Computed values

Stillinger-Weber (force field) predicts that ordered Zn0.5Hg0.5Te [R3m] ((0001) in-plane biaxial strain of +2%, no out-of-plane cell relaxation) has a softest optical mode frequency at q = 0 (negative if unstable) of 45.13 cm⁻¹. In the lab, unstrained SiC (3C (zinc blende), F-43m) shows a highest zone-centre phonon of 797.5 cm⁻¹ (292 K, FTIR reflectance). Tersoff (force field) predicts that SiC [Amm2] (biaxial ε_∥ = +2%, (001) plane) (remark: doubtful: the result may have an error that comes from the set-up or the analysis; without LO-TO splitting) has a highest-frequency Γ mode without LO–TO splitting of 1589 cm⁻¹. MACE-MPA-0 (machine-learned potential) gives ordered Sn1.5Ge1.5N4 [Imm2] a softest optical mode frequency at q = 0 (negative if unstable) of 105.3 cm⁻¹. PBEsol gives fluorite-type AuGa2 a softest optical mode frequency at q = 0 (negative if unstable) of 147.8 cm⁻¹. HSEsol gives a two-dimensional (2D) nanosheet of VSSe a maximum local spin moment of 1.154 μB. HSE06 predicts that a two-dimensional (2D) nanosheet of Bi2SSeTe (remark: doubtful) has an IP of 6.30 eV. When unstrained CrAu4 (Au4X structure, I4/m) is measured, the ordered moment is 3.2 μB (for Cr, literature magnetic measurement). r²SCAN predicts that CrAu4 [I4/m] (uniaxial [100] strain of +1%) has an electronic DOS in a window of about ±0.2 eV centered on the Fermi energy of 0.387 states/eV per atom, a near-E_F spin polarization of 20.65 % and a maximum local spin moment of 3.898 μB. PBE+D3(BJ) gives WReS3Se [Cm] an electronic DOS in a window of about ±0.4 eV centered on the Fermi energy of 0.395 states/eV per atom. MACE-MPA-0 (machine-learned potential) gives SrPbTiSnO6 [Pmm2] (constrained to the BaSrTiSnO6 lattice) a softest optical mode frequency at q = 0 (negative if unstable) of -25.80 cm⁻¹. LAK gives Pb3HfTi2O9 [Cm] (remark: doubtful: it includes the strain energy of another functional's geometry) an E_form of -2.72 eV per atom. PBEsol gives Li2NiAlO4 [C2/m] (biaxial ε_∥ = +3%, (001) plane) a maximum first-shell bond length around aluminum of 1.959 angstrom and a lattice strain Δd/d_0 of the (001) planes of -1.655 %. PBE predicts that hexagonal close-packed Pt has an electronic DOS in a window of about ±0.2 eV centered on the Fermi energy of 1.966 states/eV per atom and an avg. Fermi velocity v_F of 3.605 10⁵ m/s. In the lab, CsAu (CsCl type, Pm-3m) at ambient pressure shows a = 4.262 Å. In the lab, CsAu (CsCl type, Pm-3m) at ambient pressure shows a density of 7.065 g/cm³. r²SCAN predicts that CsCl-type CsAu [Pm-3m] (at 4 GPa) has a cell parameter a of 4.032 angstrom, a calculated density of 8.359 g/cm3, a nearest-neighbor distance averaged over all atoms of 3.492 angstrom, a minimum first-shell coordination distance d_min of Cs of 3.492 angstrom, a maximum first-shell bond length around cesium of 3.492 angstrom and a relative change in volume ΔV/V_0 of -16.47 %. PBEsol predicts that Ti3VSi4 [Pmmm] has an electronic DOS in a window of about ±0.2 eV centered on the Fermi energy of 0.620 states/eV per atom. As measured, MnTe2 (Pa-3) has a formation enthalpy of -30 kcal/mol (298 K). rev-vdW-DF2 predicts that MnTe2 [Pa-3] has an E_form of -0.10 eV per atom. PBE+D3(BJ) predicts that AlBAs2 [Amm2] has a volume of 17.7 A^3/atom. PBE predicts that HfTaN2 [P-6m2] (uniaxial ε_[0001] = +1.5%, ε_⊥ = 0) has a theoretical bandgap energy of 0.00 eV. PBEsol gives ordered Ga1.5Al0.5O3 [Cm] (uniaxial [010] strain of +1%) (remark: doubtful) a reciprocal of the direction-averaged inverse hole effective mass of 3.284 m₀. PET-OMat-S (machine-learned potential) gives Cu3AgN [Pm-3m] an E_form of 0.22 eV per atom. PET-OMat-S (machine-learned potential) gives FePd3Ni3Al [P-4m2] a volume of 13.0 A^3/atom. PBE predicts that Zn2YNbO6 [Cc] has a theoretical minimum direct band gap of 3.367 eV. r2SCAN+rVV10 gives TiTaAl2 [Pmmm] (at 6 GPa) a volume of 15.6 A^3/atom. In the lab, MgAg (Pm-3m) shows a formation enthalpy of -37.6 kJ/mol (B2). PBEsol gives B2 MgAg [Pm-3m] an E_form of -0.25 eV per atom. PBEsol predicts that GaB4As5 [Imm2] (at a pressure of 0.5 GPa) has a cell parameter a of 3.475 angstrom, a b-axis length of 17.53 angstrom, a lattice constant c of 4.957 angstrom, a calculated density of 5.361 g/cm3 and a nearest-neighbor distance averaged over all atoms of 2.105 angstrom.